We ran GFN1-xTB (tight binding) on InGaAl2P4 (Cm) and found that its volume is 23 Å³/atom.
When LuYZrTa (Pmm2) is calculated with optB88-vdW, the volume is 24 Å³/atom.
We ran DFT-LDA on BaCaF4 (P4/mmm) and found that its volume is 15 Å³/atom.
When LiBr (Fm-3m) at ambient pressure is measured, the volume is 20.81 Å³/atom (diffraction). When rock-salt LiBr (Fm-3m) (at 6 GPa) is calculated with DFT (r2SCAN), the volume is 17 Å³/atom.